Calculated properties

Crystal	Space group	lab value	Method	Mean atomic volume [A^3/atom]
luzonite-type InGa3P4	P-43m	-	GFN1-xTB (tight binding)	23.1
PtS	P42/mmc	volume = 18.36 Å³/atom (diffraction)	DFT-PBEsol	18.3